DFT results

We ran GW (G0W0@r2SCAN) on Y₂ZnGeO₆ (R3̄, No. 148) and found that its theoretical minimum vertical band gap is 6.166 eV.

We ran HISS on Ga3BiSeTe5 (Cm) and found that its theoretical minimum vertical band gap is 0.831 eV.

When sodium lithium strontium bromide (NaLiSrBr₄) (Cm, No. 8) (P = 1 GPa) is calculated with DD-RSH-CAM, the theoretical minimum vertical band gap is 7.314 eV.

We ran HSE06 hybrid DFT on potassium silver carbide (KAgC₂) (P4/mmm, No. 123) (-2.25% (110) biaxial strain, out-of-plane dimension fixed) and found that its theoretical minimum vertical band gap is 3.514 eV, its energy relative to the unstrained structure is 13.29 meV atom⁻¹ and its avg. in-plane stress (+ = tension) is -4.095 GPa.

We ran DD-r2SCANH on Mg3BN3 (P4/mmm) (+2.4% uniaxial strain along [001], other dimensions held) and found that its theoretical minimum vertical band gap is 2.384 eV.

We ran DFT (PBEsol) on Zn₂AsN₃ (Cmc2₁, No. 36) and found that its theoretical minimum vertical band gap is 1.648 eV.

When SrLu2S2H4 (I4/mmm) is calculated with r2SCAN0, the theoretical minimum vertical band gap is 3.656 eV.

When orthorhombic tridymite (SiO2) (C2221) is calculated with RS-DDH, the theoretical minimum vertical band gap is 10.18 eV. In experiments on SiO2 (P42/mnm), the optical gap is 8.75 eV (single crystal, 290 K, optical absorption threshold).

We ran HSE06 hybrid DFT on tin bromide (SnBr₂) (C2/m, No. 12) (-1.5% strain applied along the [100] axis) and found that its theoretical minimum vertical band gap is 2.770 eV. Experiment gives unstrained SnBr2 (Pnma) a band gap of 3.4 eV.

When 15R-SiC (R3m, No. 160) (P = 15 GPa) is calculated with mTASK, the theoretical minimum vertical band gap is 4.148 eV. As measured, SiC (3C, F-43m) at ambient pressure has a smallest direct gap of 6.0 eV (298 K).

When Pb3CdSe2Te2 (R3m) is calculated with HSE06 hybrid DFT, the theoretical minimum vertical band gap is 1.105 eV.

When MgCd2Zn3O6 (P3m1) is calculated with DSH, the theoretical minimum vertical band gap is 2.284 eV.

We ran RS-DDH on Hf2SnSSe5 (P3m1) (+0.8% uniaxial strain along [11-20]) and found that its theoretical minimum vertical band gap is 1.742 eV.

We ran mTASK on SnPb₃Se₃Te (R3m, No. 160) (-3% (0001) biaxial strain) (remark: doubtful: the result may owe much to the strain of another method's geometry) and found that its theoretical minimum vertical band gap is 0.913 eV.

When NiSr₂O₂F₂ (I4/mmm, No. 139) is calculated with HSE06 hybrid DFT (remark: doubtful), the theoretical minimum vertical band gap is 2.510 eV.

When AuNO₂F₆ (P2/m, No. 10) (P = 1.5 GPa) is calculated with TASK, the theoretical minimum vertical band gap is 2.567 eV.